First-principles data

Formula & Space group & Case & Functional & Remark & Result & measured \\
\hline
beta-silicon nitride & P6$_{3}$/m & oxygen incorporated on the nitrogen sublattice (O$_\text{N}$) (site 1 of 2), site fraction 1/16 & GFN1-xTB (tight binding) & doubtful & theoretical largest spacing between adjacent energy levels near the Fermi level 2.406 eV & undoped Si3N4 (amorphous): band gap 4.8 eV (photoelectron spectroscopy) \\
SnGeSSe & Pmc2$_{1}$ & 2D slab, 2 layers thick & DFT (LDA) & doubtful & cleavage energy E$_{cl}$ 0.5 J/m² & - \\
antifluorite dirhodium phosphide & - & - & DFT-PBE & doubtful: it includes the strain energy of another functional's geometry & E$_{form}$ -0.8 eV atom⁻¹ & - \\
MoCrO$_{5}$S & Pm & 2D slab, 2 layers thick & PBE+D3(BJ) & doubtful & ionization energy 7.9 eV & - \\
CsAgO & I4/mmm & - & r2SCAN+rVV10 & - & elastic constant C$_{44}$ 5.55 GPa; ν$_{VRH}$ 0.336; longitudinal acoustic velocity (polycrystalline average) 2.703 km/s; transverse wave speed c$_{T}$ in a polycrystalline solid 1.342 km/s; θ$_{D}$ from the mean sound velocity 151.0 K & - \\
Cd$_{3}$Mn$_{2}$Te$_{5}$ & Cm & bismuth incorporated on the tellurium sublattice (Bi$_\text{Te}$) (site 3 of 5), site fraction 1/15 & DFT-PBE & - & lattice constant a 8.012 Å; b 4.628 Å; lattice constant c 18.82 Å; doped-site bond distance d$_{avg}$, averaged over the 4 nearest neighbours 2.796 Å; atomic volume change ΔΩ/Ω$_{0}$ -0.283 % & - \\
ScNbN2Br2 & Pmm2 & sheet, 1 layer & DFT (LDA) & - & theoretical band gap 0.8 eV & - \\
In2NAs & P3m1 & - & PET-OMat-S (machine-learned potential) & - & E$_{form}$ 0.1 eV atom⁻¹ & - \\
MnTiAsSb & P3m1 & (11$\bar{2}$0)-oriented surface, 3.7 Å thick film & DFT-PBE & - & theoretical band gap 0.0 eV & - \\
MnP-type nickel monosilicide & Pnma & (100)-oriented surface, 10.2 Å thick film & LDA (VWN) & - & mean density of states in a window of roughly ±0.2 eV centred on E$_{F}$ 0.433 states/eV per atom & - \\
Mg$_{4}$STe$_{3}$ & P3m1 & - & HSE06@PBE & - & theoretical largest spacing between adjacent energy levels near the Fermi level 2.590 eV; theoretical E$_{LUMO}$ − E$_{HOMO}$ 2.590 eV & - \\
rock salt hafnium nitride & Fm$\bar{3}$m & (001)-oriented surface, 4.5 Å thick film & PW91 & doubtful: it includes the strain energy of another functional's geometry & E$_{surf}$ 1.5 J/m² & - \\
Sc4AlInN6 & Cmmm & - & DFT-PBE & - & average distance d$_{avg}$ from Al to the 6 nearest atoms 2.201 Å & - \\
LaIr$_{3}$Ge$_{2}$ & P6/mmm & neutral iridium vacancy defect (Vac$_\text{Ir}$), relative to the pure elements, supercell of 36 atoms & PET-OMAD-S (machine-learned potential) & - & defect formation enthalpy ΔH$_{f}$ 0.9 eV & - \\
SiGe & P21/m & As substituting for Ge (next to 3 Ge and 1 Si), under -1.2% of biaxial strain in the (001) plane ({110} on the underlying cubic axes), 1 in 16 & DFT-PBE & - & lattice constant a 5.532 Å; b 3.925 Å; lattice constant c 8.030 Å; doped-site bond distance d$_{avg}$, averaged over the 4 nearest neighbours 2.498 Å; atomic volume change ΔΩ/Ω$_{0}$ 0.578 % & - \\
NiPt & R$\bar{3}$m & (11$\bar{2}$0)-oriented surface, 9.3 Å thick film & DFT (LDA) & - & magnetic moment per atom 0.5 μB per atom & - \\
Ga$_{3}$Al$_{3}$As$_{4}$P$_{2}$ & P1 & - & DFT-PBEsol & doubtful & electron effective mass 0.35 mₑ & - \\
3R-molybdenum disulphide & - & 2D slab, 2 layers thick & r2SCAN+D3(BJ) & doubtful & ionization energy 5.6 eV & MoS2 (2H monolayer, P63/mmc): ionisation energy 6.02 eV (monolayer, UPS) \\
α-germanium selenide & - & 2D slab, 2 layers thick & DFT-HSE06 & - & ionization energy 4.8 eV & GeSe (orthorhombic (GeS-type, Pnma)): ionisation energy 5.47 eV (photoemission) \\
Li$_{3}$Cl$_{2}$I & I4/mmm & - & DFT (LDA) & - & theoretical min. direct gap 4.627 eV & - \\
K$_{2}$ClBr & R$\bar{3}$m & - & DFT-PBE & - & lattice constant a 4.606 Å; lattice constant c 22.62 Å; crystallographic density D$_{x}$ 2.320 g/cm³; avg. NN distance r$_{NN}$ 3.235 Å; shortest nearest-neighbor distance 3.209 Å & - \\
VFeN2 & P-4m2 & W substituting for V, 1 in 8 & DFT-PBEsol & doubtful & net μ$_{spin}$ per cell 3.408 μB & - \\
WMo3N2 & Imm2 & (100) surface, 4.2 Å film & r2SCAN+rVV10 & doubtful: it includes the strain energy of another functional's geometry & E$_{surf}$ 2.4 J/m² & - \\
LaGe2NbO8 & I-4m2 & - & WC & - & electron effective mass 2.40 mₑ & - \\